Computed values

formula & symmetry & system & theory & volume in PBEsol [Å³ per atom] & formation energy in PBEsol [eV per atom] & lab value \\
\hline
CaCdSn & P$\bar{6}$2m & compare: structure & GGA-PBEsol & 25.60 & -0.546 & - \\
K$_3$Ta(O$_2$)$_4$ & I$\bar{4}$2m & compare: mixture & GGA-PBEsol & 14.96 & -1.491 & - \\
CaAg$_5$P & P4/nmm & compare: mixture & GGA-PBEsol & 17.99 & -0.302 & - \\
NiAs-type RhTe & - & compare: structure & GGA-PBEsol & 19.48 & -0.324 & volume = 19.51 Å³/atom (diffraction) \\
BaGe$_3$ & P6$_3$/mmc & compare: mixture & GGA-PBEsol & 24.59 & -0.436 & - \\
NiSi$_4$ & P$\bar{3}$m1 & compare: mixture & GGA-PBEsol & 17.02 & -0.124 & - \\
CsCl-type AgBr & Pm-3m & compare: structure & GGA-PBEsol & 21.29 & -0.087 & AgBr (Fm-3m): volume = 24.04 Å³/atom (diffraction); AgBr (cubic, Fm-3m): formation enthalpy = -99.5 kJ/mol (293 K) \\
WCoB & Pnma & compare: mixture & GGA-PBEsol & 10.01 & -0.506 & volume = 10.20 Å³/atom (diffraction) \\
Li$_8$AlN & P3m1 & compare: mixture & GGA-PBEsol & 18.07 & -0.253 & - \\